Computed values

tetragonal InSnSeCl in P4/nmm, no. 129 by vdW-DF3-opt2 → computed energy gap 0.4 eV
gamma-NH₄I by DD-r2SCANH with spin-orbit coupling → computed energy gap 5.9 eV
orthorhombic CsLaZnTe₃ in Cmcm, no. 63 by HSE → computed energy gap 2.3 eV; vs measured: band gap = 2.12 eV (orthorhombic, approximate)
orthorhombic Cs₂AlBS₄ in Fddd, no. 70 by DD-r2SCANH with spin-orbit coupling → computed energy gap 5.4 eV
hexagonal RbNa₂Bi in P6₃/mmc, no. 194 by HSE → computed energy gap 0.0 eV
tetragonal vanadium pentoxide in P4/n, no. 85 by HSE → computed energy gap 2.7 eV; vs measured: V2O5 (Pmmn): optical gap = 2.31 eV (powder, diffuse reflectance)
monoclinic Ca₃SbH(BH₄)₂ in P2₁, no. 4, no spin by r²SCAN → computed energy gap 2.1 eV
cubic ordered PtIn₁.₅Al₀.₅ in Pn3̄m, no. 224 by r²SCAN → computed energy gap 0.0 eV
TlAsTe2 in R-3m by HSE → computed energy gap 0.5 eV; vs measured: TlAsTe2 (amorphous): optical gap = 0.62 eV (300 K)
trigonal In₃SnPS₃ in P3m1, no. 156 by HSE → computed energy gap 1.1 eV
xenotime YPO4 in I41/amd by DD-r2SCANH with spin-orbit coupling → computed energy gap 9.7 eV; vs measured: optical gap = 8.55 eV (powder, 7 K, exciton peak in VUV luminescence excitation spectrum)
cubic LiCaCd₂ in Fm3̄m, no. 225 by r²SCAN → computed energy gap 0.0 eV